Computed values

Rb2CuAgZn2Se4 [#12] was studied in DFT-PBEsol, where its ΘD (elastic) equals 142.8 K.
Within vdW-DF-cx, Ti2NiAg [P4/mmm] (on the lattice of Sc2NiAg) is found to have a magnetic moment of 0.4 μB per atom.
C54 TiSi2 [#70] (+2.4% axial strain along [001] at fixed cross-section) was studied in PBEsol+DMFT, where its maximum long-time d-shell magnetic moment in the paramagnetic phase equals 0.099 μ_B, its largest unscreened (instantaneous) d-shell local moment equals 1.640 μ_B and its effective mass enhancement equals 1.102.
Experiment gives unstrained BaO2 (I4/mmm) a highest zone-centre phonon of 843 cm⁻¹ (powder, Raman). Within DFT-r2SCAN, tetragonal BaO2 (-1.5% (110) biaxial strain) (remark: without LO-TO splitting) is found to have a highest-frequency Γ mode without LO–TO splitting of 924 cm⁻¹.